## NbFeSb (niobium iron antimonide) [No. 216], [001] axis strained uniaxially by +3%
GW (G0W0@PBEsol) results
theoretical energy gap: 0.3 eV
expt.: unstrained NbFeSb (F-43m): band gap = 0.41 eV (room-temperature FTIR reflectance)

## WSe₃ (tungsten triselenide) [No. 129]
optB88-vdW results
remark: doubtful: it relaxed to a cell whose proportions differ from the given one's by over 8%
theoretical energy gap: 0.0 eV

## half-Heusler TiPtGe [F-43m], +1% biaxial strain in the (111) plane, other dimensions held
HSE06 results
theoretical energy gap: 1.6 eV

## Cd2Sn2S3Te [P3m1]
PBE+D3(BJ) results
theoretical energy gap: 0.0 eV

## GeBi2Te4, sheet, +1% biaxial strain in its plane
PBEsol results
theoretical energy gap: 0.3 eV

## CdGe₂I₆ [No. 164], +0.75% shear deformation between [112̄0] and [11̄00]
HSE06@PBE results
theoretical energy gap: 2.5 eV

## defect chalcopyrite zinc indium selenide
PW91 results
theoretical energy gap: 1.0 eV
expt.: band gap = 1.82 eV (defect chalcopyrite, photoelectric)

## GeNi₂Pt₂Si₃ [No. 6], uniaxial ε_[001] = +3.6%, ε_⊥ = 0
PBE results
theoretical energy gap: 0.0 eV

## ordered Sn₀.₅Ge₀.₅S₂, atomically thin sheet
PBE results
theoretical energy gap: 1.0 eV

## Mg₂O₆SiSn [No. 146], biaxial ε_∥ = -1.5%, (0001) plane
PBE0 results
theoretical energy gap: 6.1 eV

## K₂O₆TaV [No. 123], under an applied pressure of 10 GPa
PBE results
remark: doubtful: the gap is so narrow that the bands may be crossed or inverted
theoretical energy gap: 0.1 eV

## HfGeO₄ (hafnium germanate) [No. 115], in the HfZrO₄ lattice
PBE results
theoretical energy gap: 0.2 eV

## Cs₂HgS₂ [No. 55], biaxial ε_∥ = +2.4%, (010) plane
HSE06@PBE results
theoretical energy gap: 3.3 eV

## HfPtS₄ [No. 10]
r2SCAN results
theoretical energy gap: 0.9 eV

## ordered Hf₀.₅Zr₀.₅S₂ [No. 164], under an applied pressure of 2 GPa
LDA results
theoretical energy gap: 0.2 eV

## GeSi3O8 [C2/m], +2% uniaxial strain along [001], other dimensions held
HSE06 results
theoretical energy gap: 5.6 eV

## I₅Pb₂Rb [No. 140], biaxially strained by +2.25% in the (110) plane, cell otherwise fixed
PBE+D3(BJ) results
theoretical energy gap: 1.9 eV

## Mn2Mo [P63/mmc]
PBEsol results
theoretical energy gap: 0.0 eV

## AgAl [No. 187], biaxial ε_∥ = +0.8%, (0001) plane
PBEsol results
theoretical energy gap: 0.0 eV

## Ge₂N₂O [No. 36], in the Ti₂N₂O lattice
PBE0 results
theoretical energy gap: 3.4 eV

## tetragonal germanium dioxide, biaxially strained by +2.25% in the (110) plane, cell otherwise fixed
SCAN results
theoretical energy gap: 1.1 eV
expt.: unstrained GeO2 (rutile, P42/mnm): band gap = 4.68 eV (10 K, optical absorption)

## Cd₂S₂SeZn [No. 44], [100] axis strained uniaxially by +3%
PBEsol results
theoretical energy gap: 1.0 eV

## CdAlGaS4 [I-4], -1% biaxial strain in the (110) plane
PBE results
theoretical energy gap: 2.5 eV

## InTeCl (indium telluride chloride) [No. 186]
GW (G0W0@PBEsol) results
theoretical energy gap: 1.2 eV

## CsAlH4 [I-4m2], on the lattice of RbAlH4
PBE results
theoretical energy gap: 4.3 eV

## GeSiO4 [P21], +0.5% uniaxial strain along [100]
PBEsol results
theoretical energy gap: 4.4 eV

## GaInSSe, atomically thin sheet, uniaxially strained in-plane by +1.2%, normal to a shortest lattice vector
r2SCAN results
theoretical energy gap: 1.7 eV

## ordered Sn₀.₂₅Ge₀.₇₅Te [No. 6], biaxial ε_∥ = -1%, (001) plane
vdW-DF results
theoretical energy gap: 0.0 eV

## B₄Fe₄SiZn [No. 65], AFM stacking of FM (001) layers
PBEsol results
theoretical energy gap: 0.0 eV

## GeSc2Se2Te2 [I-4m2], at 4 GPa
revPBE results
theoretical energy gap: 0.0 eV

## ordered CdS₀.₂Te₀.₈ [No. 160], [112̄0] axis strained uniaxially by -1.6%
vdW-DF-C09 results
theoretical energy gap: 0.3 eV

## ordered AlTe₀.₅Se₀.₅ [No. 160]
LDA (VWN) results
theoretical energy gap: 0.9 eV